cubic BaFeO3 (Pm-3m, cubic), under 6 GPa pressure / r2SCAN / mean atomic volume: 11.8 Å³ per atom; vs experiment: BaFeO3 (R3m) at ambient pressure: volume = 13.08 Å³/atom (293 K, diffraction)
ordered NaBr0.5I0.5 (R-3m, rhombohedral) / HSE06 / mean atomic volume: 30.4 Å³ per atom
delta-AuSn / vdW-DF / mean atomic volume: 26.2 Å³ per atom; vs experiment: volume = 22.35 Å³/atom (diffraction)
GaAu2Sb (R-3m, rhombohedral) / r2SCAN / mean atomic volume: 20.8 Å³ per atom
LiPS (P21/m, monoclinic) / LDA / mean atomic volume: 17.6 Å³ per atom
ordered Cd0.75Zn0.25Se (I-42m, tetragonal) / PBEsol / mean atomic volume: 26.5 Å³ per atom
Mg2Rh3In (Cmmm, orthorhombic), [100] axis strained uniaxially by -2.25% / optB88-vdW / mean atomic volume: 15.5 Å³ per atom
SrPtGe3 (I4mm) / HISS / mean atomic volume: 20.3 Å³ per atom